According to PBE, BeCd2ZnSe4 [Pm, monoclinic] (-0.75% (100) biaxial strain) has a harmonic mean of the directional hole effective masses of 0.282 m_0, a strain-induced change in total energy of 0.915 meV/atom and an average in-plane stress (tensile positive) of -0.711 GPa. According to r²SCAN, L21 LaAg2In (+3% (110) biaxial strain) has an electronic density of states near the Fermi level (within about 0.2 eV) of 0.393 states/eV per atom, a Fermi-surface average of vF of 6.026 10⁵ m/s, a strain-induced change in total energy of 10.97 meV/atom and an average in-plane stress (tensile positive) of 2.344 GPa. At the PET-OMat-S (machine-learned potential) level, ScBi2FeO6 [R3, rhombohedral] shows a mean atomic volume of 13.5 Å³/atom. At the GFN1-xTB (tight binding) level, Ga4AlAs4Sb [Imm2, orthorhombic] (-3.6% uniaxial deformation along [001]) shows a strain-induced change in total energy of 4.353 meV/atom and a uniaxial stress σ (positive in tension) of -1.498 GPa. At the PBEsol level, BaSrHf2O6 [Fm-3m, cubic] shows a mean atomic volume of 14.2 Å³/atom. According to r²SCAN, Nb2CN [C2/m, monoclinic] has a mean atomic volume of 11.0 Å³/atom. At the MACE-MPA-0 (machine-learned potential) level, AlGaMgS4 [R3m, rhombohedral] shows an E_f of -0.93 eV atom⁻¹. At the WC level, Cd3In2SiO8 [Cm, monoclinic] (remark: doubtful: the gap is so narrow that the bands may be crossed or inverted) shows a calculated bandgap energy of 0.12 eV. At the PBE level, TiRuTe [F-43m, cubic] (+4.5% (111) biaxial strain) shows a mean atomic volume of 20.1 Å³/atom. According to PBE, wurtzite GaSb (ε = -1.5% along [0001], all other strain components zero) (remark: without LO-TO splitting) has an ω_max(Γ) of 213 cm-1. In the lab, GaSb (F-43m) shows a highest zone-centre phonon of 226 cm⁻¹ (by Raman scattering, on a bulk sample). At the PBE level, AgIn2 [I4/mmm] (at 2 GPa) shows a change in cell volume of -3.745 %. According to PBEsol, Li2La2Ti3O10 [I4/mmm, tetragonal] (pressure: 4 GPa) has a change in cell volume of -3.302 %. According to PBEsol, L12 Pd3Sn [Pm-3m, cubic] (+1% uniaxial deformation along [111]) has a lowest q = 0 optical phonon frequency ν_opt (minus sign if imaginary) of 108.6 cm-1. According to WC, FeNiB [Fmmm, orthorhombic] (-3% (010) biaxial strain) has a calculated bandgap energy of 0.00 eV. According to MACE-MPA-0+D3(BJ) (machine-learned potential), InGa5P6 [Cm, monoclinic] (under +2.4% shear between [100] and [001]) has a strain-induced change in total energy of 1.327 meV/atom and a τ_shear of 0.831 GPa. At the MACE-MPA-0 (machine-learned potential) level, Cu2TaNbO6 [R3] shows a mean atomic volume of 11.5 Å³/atom.